First-principles data

DFT (PBE) gives P2Se5 in P2_1/c, #14 an a-axis lattice constant of 7.207 Å, a lattice constant b of 22.383 Å, a c of 6.226 Å and a ∠(a, c) of 114.49 degrees. When ZnTe (F-43m) is measured, the formation enthalpy is -120 kJ/mol (zincblende (B3), 298 K). PBE0 gives sphalerite ZnTe a ΔH_f of -0.63 eV atom⁻¹. In the lab, Fe2As (P4/nmm) shows an ordered moment of 1.28 μB (for Fe, 290 K, Fe I site). BEEF-vdW predicts that iron arsenide (Fe2As) in P4/nmm, #129 has a spin moment per Fe atom of 2.64 Bohr magnetons. HSEsol predicts that NaCl-type LiH has a theoretical E_g of 3.79 eV. Measurements on NaInTe2 (I4/mcm) find a volume of 31.53 Å³/atom (diffraction). DFT (PBE) gives NaInTe2 in I4/mcm a volume of 32.2 Å3/atom. Experiment gives GdFe3(BO3)4 (R32) a = 9.52, c = 7.544 Å (297 K, diffraction). B3LYP predicts that huntite-type GdFe3(BO3)4 has an a-axis lattice constant of 9.608 Å and a c of 7.696 Å. Experimentally, Li2GeO3 (Cmc21) has a = 9.634, b = 5.481, c = 4.843 Å (diffraction, on the paper's own axes). hybrid DFT (HSE06) gives Li2GeO3 in Cmc2_1, #36 an a-axis lattice constant of 9.601 Å, a lattice constant b of 5.463 Å and a c of 4.862 Å. BEEF-vdW predicts that Cs2W3O9(TeO3) in P63 has a theoretical E_g of 2.94 eV. r²SCAN+rVV10 gives CdSiO3 in P21/c a cohesive energy per atom of 5.34 eV atom⁻¹. Measurements on KGaSnSe4 (γ, cubic, Pa-3) find a band gap of 2.1 eV. G0W0 and the Bethe-Salpeter equation, for the lowest exciton, which may be dark or indirect gives potassium gallium tin selenide (KGaSnSe4) in I222, #23 (geometry from r2SCAN plus rVV10 nonlocal correlation) a theoretical optical gap of 2.94 eV. revTPSS predicts that hexagonal MnPtGa has a ΔH_f of -0.50 eV atom⁻¹. Experimentally, Cd3As2 (I41/acd) has an optical gap of 0.2 eV (5 K, infrared reflectivity). revPBE predicts that cadmium arsenide (Cd3As2) in I4_1/acd, #142 has a theoretical E_g of 0.00 eV.